GaNaSe₂ (I4/mcm), constrained to the NaGaTe₂ lattice by PET-OMat-S (machine-learned potential) (remark: without LO-TO splitting) -> highest phonon wavenumber at q = 0 (without LO–TO splitting) 237 cm-1
L12 Co₃Nb (Pm3̄m) by DFT (PBEsol) (remark: without LO-TO splitting) -> highest phonon wavenumber at q = 0 (without LO–TO splitting) 267 cm-1
rutile GeO2 (P42/mnm) by DFT (PBE) -> shear modulus (VRH average) 123.0 GPa, aggregate Young's modulus Y (VRH) 306.9 GPa, elastic stiffness coefficient c11 258.2 GPa, elastic stiffness coefficient c12 140.6 GPa, elastic stiffness coefficient c13 151.5 GPa; vs lab value: shear modulus = 150.9 GPa (rutile, 293 K, Hill average of single-crystal elastic constants, ultrasonic pulse), Young's modulus = 378 GPa (tetragonal), C11 = 337.2 GPa (single crystal, ultrasonics), C12 = 188.2 GPa (single crystal, ultrasonics), C13 = 187.4 GPa (single crystal, ultrasonics)
ReSSe (P6₃mc) by PBE+D3(BJ) -> formation energy per atom -0.27 eV atom⁻¹
CdIn (R3̄m) by PET-OMAD-S (machine-learned potential) -> energy relative to the Cmmm phase 14.27 meV per atom
ordered Si₀.₅Ge₀.₅ (Cm), under +0.75% shear between [001] and [010] by GFN1-xTB (tight binding) -> theoretical bandgap energy 0.28 eV; vs lab value: Si0.5Ge0.5 (alloy, amorphous): optical gap = 1.43 eV (film, hydrogenated a-Si,Ge:H, about 50 at.% Ge, magnetron sputtered, Tauc plot)
Co₁₂MoNb₃ (P4/mmm), -1% (001) biaxial strain by SevenNet-0 (machine-learned potential) -> ΔE vs. the undeformed cell 1.566 meV per atom, average in-plane stress (σxx + σyy)/2 (tensile > 0) -2.142 GPa
GeMoSi (I4mm), uniaxial strain ε = -0.75% along [001] by DFT (PBEsol) -> mean lateral strain ε_lat 0.144 %
CsCl-type CoSi (Pm3̄m) by DFT (PBE) (remark: without LO-TO splitting) -> highest phonon wavenumber at q = 0 (without LO–TO splitting) 265 cm-1; vs lab value: CoSi (P213): highest zone-centre phonon = 420 cm⁻¹ (single crystal, infrared reflectivity)
ordered Sc₀.₅Al₀.₂₅In₀.₂₅N (Imma), Imma site ordering, fraction of unlike pairs = 46% by PET-MAD-S 1.6 (machine-learned potential) -> ΔE relative to the P2/m configuration 2.057 meV per atom
CoNiO2 (C2/m) by DFT (PBEsol) -> mass density 7.026 g/cm3, mean NN distance 2.058 Å, lattice parameter a 5.167 Å, cell length b 2.823 Å, unit-cell edge length c 5.112 Å, lattice angle β of the conventional cell 108.5 deg
RuNiGe2 (Pmc21), +2.4% biaxial strain in the (001) plane, other dimensions held by DFT (PBEsol) -> theoretical bandgap energy 0.00 eV
CdTl (Pmma), constrained to the MgCd lattice by WC -> density of states within about 0.4 eV of the Fermi energy 0.348 states/eV per atom
As₂Se₃, atomically thin sheet by DFT (PBE) -> average two-dimensional elastic modulus E2D 38.42 N/m
AlSe₄V, atomically thin sheet, +1.5% equibiaxial in-plane strain by r2SCAN meta-GGA -> theoretical bandgap energy 0.00 eV
ordered Ga₀.₅AlIn₀.₅O₃ (R3) by DFT (PBEsol) (remark: doubtful) -> directional harmonic mean hole mass ⟨1/mh*⟩⁻¹ 1.853 m0